## CuCNS (P63mc), uniaxial strain ∥ [1-100]: -2.4%, transverse dimensions constant
r2SCAN0 results
theoretical direct gap Eg,dir: 4.576 eV
experiment: CuCNS (rhombohedral beta-CuCNS, R3m): smallest direct gap = 3.84 eV (film, UV-vis absorption)

## PbSnO3 (R-3)
HSE12s results
theoretical direct gap Eg,dir: 4.403 eV
experiment: PbSnO3 (Fd-3m): band gap = 2.8 eV (powder, UV-vis diffuse reflectance)

## Pb6H18F2N2Pd (C2/m)
mBEEF results
theoretical direct gap Eg,dir: 1.517 eV

## Mg5TeSe4 (Immm)
DFT-r2SCAN results
theoretical direct gap Eg,dir: 1.492 eV

## C3HClTe3 (P21/c), under 2 GPa
DFT (LDA) results
theoretical direct gap Eg,dir: 1.009 eV

## Li3NbS2Se2 (Cmm2), ε_biax = +1.6% in the (100) plane, all other strains zero
SOGGA results
theoretical direct gap Eg,dir: 2.768 eV

## AlGeTaO6 (P42nm)
DFT-r2SCAN results
theoretical direct gap Eg,dir: 2.582 eV

## C10H8BCl2N2 (P-1), under 1 GPa
r2SCAN+D3(BJ) results
remark: doubtful: the cell isn't fully relaxed
theoretical direct gap Eg,dir: 0.217 eV

## SnS2 (Fd-3m), +1.2% shear strain between [001] and [110]
DFT-PBEsol results
theoretical direct gap Eg,dir: 1.129 eV
experiment: unstrained SnS2 (CdI2 type, P-3m1): smallest direct gap = 2.88 eV (single crystal, forbidden direct transitions, optical absorption)

## mercury(II) bromide (Cmc21)
r2SCAN+D3(BJ) results
theoretical direct gap Eg,dir: 2.688 eV
experiment: band gap = 3.3 eV

## As4SO7 (P-1), at 6 GPa
sX-LDA results
theoretical direct gap Eg,dir: 3.195 eV

## C7H7NO3S (P-1), under 2 GPa
HSE06+D3(BJ) results
theoretical direct gap Eg,dir: 2.914 eV

## Bi2Ga2Se3Te3 (R3m), fixed Bi2Sb2Se3Te3 cell
DFT-HSE06 results
theoretical direct gap Eg,dir: 0.687 eV

## BaCaNH (P63mc)
Hartree-Fock results
theoretical direct gap Eg,dir: 8.934 eV

## alpha-vanadium(V) oxide (Pmmn)
rVV10 results
theoretical direct gap Eg,dir: 2.001 eV
experiment: smallest direct gap = 2.3 eV (powder, diffuse reflectance)

## Zn4O3S (I-42m)
optB88-vdW results
theoretical direct gap Eg,dir: 1.017 eV

## SLAO (I4mm)
DFT-HSE06 results
theoretical direct gap Eg,dir: 4.791 eV

## barium carbonate (Pmmn)
M08-HX results
theoretical direct gap Eg,dir: 9.513 eV

## Mo2VReTe8 (Imm2), biaxial ε∥ = +1%, (010) plane
DFT-HSE06 results
theoretical direct gap Eg,dir: 1.060 eV

## tricalcium aluminate (I4/mmm)
DFT-HSE06 results
theoretical direct gap Eg,dir: 4.407 eV
hole eff. mass (directional harmonic avg.): 1.001 m_0

## Be3Zn3S4Te2 (P3m1), biaxial ε∥ = -1.5%, (0001) plane
DFT-HSE06 results
theoretical direct gap Eg,dir: 2.329 eV
E_strain: 4.602 meV atom⁻¹
half-trace of the in-plane stress tensor (compression negative): -2.504 GPa

## HgGeO3 (R-3c)
DFT-HSE06 results
theoretical direct gap Eg,dir: 1.617 eV

## Pt4SnS6Se4 (P3m1), at 0.5 GPa
r2SCANh results
theoretical direct gap Eg,dir: 1.354 eV

## CaPbTl2Se2Cl2 (R3m)
DFT-HSE06 results
theoretical direct gap Eg,dir: 2.018 eV

## HgPb4SSe4 (I4/m)
WC results
remark: doubtful: the gap is so narrow that the bands may be crossed or inverted
theoretical direct gap Eg,dir: 0.732 eV

## SrCaMg4O6 (C2/m), biaxial ε∥ = +1%, (001) plane
DD-RSH-CAM results
theoretical direct gap Eg,dir: 6.455 eV

## ZrSeTe (I212121), uniaxial strain ∥ [010]: +1%, transverse dimensions constant
evGW0@r2SCAN results
theoretical direct gap Eg,dir: 2.728 eV
median optical transition energy: 5.150 eV

## dicyanogen (Pbca), under 1 GPa
HSE06+D3 results
theoretical direct gap Eg,dir: 6.004 eV
hole eff. mass (directional harmonic avg.): 2.933 m_0

## Zn4S2SeTe (Pm), -2.4% biaxial strain in the (001) plane
DFT-HSE06 results
theoretical direct gap Eg,dir: 1.571 eV
hole eff. mass (directional harmonic avg.): 0.336 m_0
E_strain: 9.766 meV atom⁻¹
half-trace of the in-plane stress tensor (compression negative): -2.890 GPa

## Rb2LaYO4 (P2/m)
DFT-PBEsol results
theoretical direct gap Eg,dir: 3.070 eV

## FePdSe4 (P21/c)
DFT-HSE06 results
remark: doubtful
theoretical direct gap Eg,dir: 0.408 eV

## rhombohedral arsenic tritelluride, biaxial ε∥ = +0.75%, (0001) plane
r2SCAN+D3(BJ) results
theoretical direct gap Eg,dir: 0.220 eV
experiment: unstrained As2Te3 (monoclinic, C2/m): band gap = 1.0 eV (0 K)